First-principles data

Na$_2$InH$_5$ (sodium indium hydride) [P4/mmm, tetragonal] by r2SCAN -> calculated smallest direct gap 1.188 eV
CaAgAs (calcium silver arsenide) [P6$_3$mc, hexagonal] by HSE06 -> calculated smallest direct gap 0.511 eV
In5P2As3 [I-4m2], +1.6% biaxial strain in the (110) plane, other dimensions held by r2SCAN -> calculated smallest direct gap 0.193 eV; vs experimental value: In5P2As3 (alloy, F-43m): band gap 0.79 eV (film, 77 K, photoluminescence)
TiPt2S2Se4 [Cm] by vdW-DF -> calculated smallest direct gap 0.623 eV